Benchmark for Heusler Ru2FeSn

### Volume
| source | value | notes |
|---|---|---|
| BLYP | 15.9 Å³/atom | calculated |
| PET-OMat-S (machine-learned potential) | 15.1 Å³/atom | calculated |
| rev-vdW-DF2 | 14.79 Å³/atom | calculated |
| PBEsol | 14.53 Å³/atom | calculated |
| r2SCAN+rVV10 | 14.64 Å³/atom | calculated |
| r²SCAN | 14.78 Å³/atom | calculated |
| LDA | 14.1 Å³/atom | calculated |
| AM05 | 14.42 Å³/atom | calculated |
| PBE | 15.09 Å³/atom | calculated |
| SevenNet-l3i5 (machine-learned potential) | 14.76 Å³/atom | calculated |
| MACE-MPA-0 (machine-learned potential) | 15.2 Å³/atom | calculated |
| expt. | 14.91 Å³/atom | diffraction |

### Net moment
| source | value | notes |
|---|---|---|
| BLYP | 1.049 μB/atom | calculated |
| LDA | 0.96 μB/atom | calculated |
| r²SCAN | 1.087 μB/atom | calculated |
| revPBE | 1.036 μB/atom | calculated |
| LDA (VWN) | 0.979 μB/atom | calculated |
| AM05 | 1.013 μB/atom | calculated |
| PBEsol | 1.025 μB/atom | calculated |
| rev-vdW-DF2 | 1.027 μB/atom | calculated |
| PBE | 1.032 μB/atom | calculated |
| LAK | 1.115 μB/atom | calculated |
| r2SCAN+rVV10 | 1.085 μB/atom | calculated |
| WC | 1.021 μB/atom | calculated |
| expt. | 0.825 μB | saturation moment per atom, Heusler, 77 K, in a field of 7 kOe |

### Lattice constant a
| source | value | notes |
|---|---|---|
| PBEsol | 6.148 Å | calculated |
| expt. | 6.2 Å | Heusler, 298 K |